Computed values

When calomel (HgCl) is calculated with rVV10, the calculated band gap is 1.92 eV. Experiment gives it a band gap of 3.5 eV.
We ran B3LYP on monoclinic Tl<sub>2</sub>SnS<sub>3</sub> (space group C2/m, #12) (lattice parameters and atomic positions from r2SCAN+rVV10) and found that its calculated band gap is 1.88 eV. In the lab, Tl2SnS3 (C2/m) shows a band gap of 1.44 eV (indirect).
We ran HSEsol on hexagonal Nd<sub>3</sub>Ga<sub>3</sub>Ge<sub>2</sub>O<sub>10</sub>S<sub>3</sub> (space group P-62c, #190) (remark: 4f levels left out) and found that its calculated band gap is 4.60 eV.
When xenotime TbPO<sub>4</sub> is calculated with r2SCANh (remark: 4f levels left out), the calculated band gap is 7.63 eV.
When rhombohedral NaInSe<sub>2</sub> (space group R-3m, #166) is calculated with PBEsol, the calculated band gap is 1.01 eV.
When monoclinic Na<sub>2</sub>CdSnS<sub>4</sub> (space group C2, #5) is calculated with PBEsol, the calculated band gap is 1.89 eV.
We ran PBEsol on chalcopyrite ZnGeAs<sub>2</sub> (space group I-42d, #122) and found that its calculated band gap is 0.16 eV. When it is measured, the band gap is 1.15 eV.
We ran DD-RSH-CAM with spin-orbit coupling on RbPb2Cl5 (space group P21/c) (on the r2SCAN+rVV10 structure) and found that its calculated band gap is 5.06 eV. In the lab, it shows a band gap of 4.83 eV (monoclinic).
We ran revPBE+D3 on pyrite-type RuS2 (space group Pa-3) and found that its calculated band gap is 0.57 eV. In experiments on it, the band gap is 1.4 eV (laurite, approximate value).
When monoclinic Ba<sub>6</sub>BiB<sub>3</sub>S<sub>12</sub> (space group P2<sub>1</sub>/c, #14) (lattice parameters and atomic positions from r2SCAN+rVV10) is calculated with HISS, the calculated band gap is 3.83 eV.
We ran r2SCAN+rVV10, corrected for spin-orbit coupling on CdI2-type CoI<sub>2</sub> and found that its calculated band gap is 0.94 eV.
When orthorhombic Ba<sub>2</sub>InSbSe<sub>5</sub> (space group Cmc2<sub>1</sub>, #36) (lattice parameters and atomic positions from r2SCAN+rVV10) is calculated with G0W0@r2SCAN, plus r2SCAN's shift by spin-orbit coupling, the calculated band gap is 1.74 eV. When it is measured, the band gap is 1.92 eV (powder).
When monoclinic Tl<sub>2</sub>TeI<sub>6</sub> (space group P2<sub>1</sub>/c, #14) (lattice parameters and atomic positions from r2SCAN+rVV10) is calculated with evGW0, the calculated band gap is 2.57 eV. Measurements on Tl2TeI6 (P21/c) find an optical gap of 1.47 eV (optical).
When YAB (YAl<sub>3</sub>(BO<sub>3</sub>)<sub>4</sub>) is calculated with B3LYP, the calculated band gap is 7.62 eV. As measured, it has an optical gap of 7.29 eV (vacuum-ultraviolet transmission cutoff).
When diopside (CaMgSi2O6) (space group C2/c) is calculated with r2SCANh, the calculated band gap is 6.91 eV.
When sulvanite Cu<sub>3</sub>NbS<sub>4</sub> (space group P-43m, #215) is calculated with r2SCAN, the calculated band gap is 1.83 eV.
We ran PBE0 on LiYF4 (space group I41/a) (on the r2SCAN structure) and found that its calculated band gap is 11.10 eV. As measured, it has a band gap of 10.3 eV (scheelite, single crystal).
When perovskite BaSnO<sub>3</sub> (structure relaxed at the r²SCAN level) is calculated with QSGW, the calculated band gap is 4.21 eV. When it is measured, the band gap is 3.1 eV (perovskite).
We ran HLE17 on CsCdAuS2 (space group Cmme) (on the r2SCAN+rVV10 structure) and found that its calculated band gap is 2.98 eV. When CsCdAuS2 (phase not stated) is measured, the band gap is 3.0 eV.
When monoclinic WO<sub>3</sub> (space group P2<sub>1</sub>/c, #14) (structure relaxed at the r²SCAN level) is calculated with LC-ωPBE, the calculated band gap is 8.18 eV. Experimentally, it has a band gap of 2.8 eV (approximate).
When CsCu2I3 (space group Cmcm) is calculated with r2SCAN, the calculated band gap is 2.36 eV.
We ran rev-vdW-DF2 on LBO (LiB<sub>3</sub>O<sub>5</sub>) and found that its calculated band gap is 6.38 eV. Measurements on it find an optical gap of 8.0 eV (single crystal, absorption edge at 155 nm).
When orthorhombic CsDyCdSe<sub>3</sub> (space group Cmcm, #63) (lattice parameters and atomic positions from r2SCAN+rVV10) is calculated with G0W0@HSE06 (remark: 4f levels left out), the calculated band gap is 3.88 eV. Experiment gives CsDyCdSe3 (Cmcm) a band gap of 2.57 eV (single crystal, (010) face).
We ran HSE06 with spin-orbit coupling on chalcopyrite CuInSe2 (space group I-42d) (on the r2SCAN structure) and found that its calculated band gap is 0.67 eV. Experimentally, it has a band gap of 1.05 eV (chalcopyrite).
We ran HSE06 on EuBiW2O9 (space group Pnma) and found that its calculated band gap is 2.76 eV.
We ran LC-ωPBE on EuCdGeSe4 (space group Ama2) (on the r2SCAN+rVV10 structure) and found that its calculated band gap is 6.42 eV. Experiment gives it a band gap of 2.25 eV.
We ran r2SCAN0 on alpha-GeSe and found that its calculated band gap is 2.18 eV. When it is measured, the band gap is 1.2 eV (optical).
When tetragonal BiOCl is calculated with r2SCAN0, the calculated band gap is 4.54 eV. Measurements on it find a band gap of 3.44 eV (tetragonal, powder, UV-vis diffuse reflectance).
We ran B3LYP on orthorhombic Re<sub>2</sub>O<sub>7</sub> (space group P2<sub>1</sub>2<sub>1</sub>2<sub>1</sub>, #19) (remark: it relaxed far from the starting structure) and found that its calculated band gap is 4.61 eV.
We ran r2SCANh on orthorhombic SrB<sub>4</sub>O<sub>7</sub> (space group Pmn2<sub>1</sub>, #31) and found that its calculated band gap is 9.00 eV. In the lab, it shows an optical gap of 10.33 eV (orthorhombic Pmn21, optical absorption edge).
We ran r2SCAN+rVV10 on orthorhombic CsGdCdSe<sub>3</sub> (space group Cmcm, #63) and found that its calculated band gap is 2.55 eV. In experiments on it, the band gap is 2.6 eV (single crystal, (010) face).
When Ruddlesden-Popper Ba<sub>2</sub>ZrS<sub>4</sub> is calculated with RPBE, the calculated band gap is 0.71 eV.